DFT results

Within r²SCAN, the gallium ruthenium oxide Ga5RuO4 (P2_1/c, #14) is found to have a ΔEf of -1.45 eV/atom. Within r2SCAN+U, the cobalt gallium oxide CoGa2O5 (P-1, #2) is found to have a ΔEf of -1.60 eV/atom. Within r²SCAN, the tungsten germanide W2Ge (I4/mmm, #139) is found to have a ΔEf of 0.34 eV/atom. Within r²SCAN, Ti7CrGa8 intermetallic (I4/mmm, #139) is found to have a ΔEf of -0.45 eV/atom. BaV2O2F8 (I-42d) was studied in HSE06, where its ΔEf equals -3.11 eV/atom. Within r²SCAN, the strontium yttrium scandium arsenide Sr3YScAs4 (Pnma, #62) is found to have a ΔEf of -1.45 eV/atom. In the lab, TiSi2 (Fddd) shows a formation enthalpy of -171 kJ/mol (solute-solvent drop calorimetry). C49 TiSi2 (Cmcm) (no spin) was studied in r²SCAN, where its ΔEf equals -0.55 eV/atom. Mo3ReO12 (P4) (no spin) was studied in r2SCAN+U, where its ΔEf equals -1.88 eV/atom. In experiments on RuO2 (P42/mnm), the formation enthalpy is -305.1 kJ/mol (298 K, Kubaschewski thermochemical tables). RuO2 (ruthenium(IV) oxide) (I4/m, #87) was studied in r²SCAN, where its ΔEf equals -1.05 eV/atom. the manganese iron indium oxide MnFeIn2O6 (Pnma, #62) was studied in r2SCAN+U, where its ΔEf equals -1.90 eV/atom. Within r²SCAN, the scandium zirconium nitride Sc4ZrN2 (R3m, #160) is found to have a ΔEf of -1.22 eV/atom. Within r²SCAN, BaHgGe2O6 (P2_1/c, #14) is found to have a ΔEf of -1.81 eV/atom.